First-principles data

Compound; Symmetry; Theory; Cell volume per atom [Å3/atom]; measured
GaPd3; Pm-3m; DFT (PBE); 15.1; -
AuHf2; I4/mmm; DFT (r2SCAN); 20.2; volume = 20.19 Å³/atom (diffraction)
N5Nb4Ta; R-3m; PET-OMat-S (machine-learned potential); 11.0; -
diamond cubic Si; Fd-3m; optB88-vdW; 20.4; volume = 20.02 Å³/atom (298 K, diffraction)
B2NP; P3m1; DFT (LDA); 8.6; -
NiCoAl2; P4/mmm; SevenNet-l3i5 (machine-learned potential); 11.9; -
titanium monoboride; Pnma; CHGNet 0.3.0 (machine-learned potential); 10.7; volume = 10.67 Å³/atom (diffraction)
SnSi3; R3m; DFT (PBEsol); 23.3; -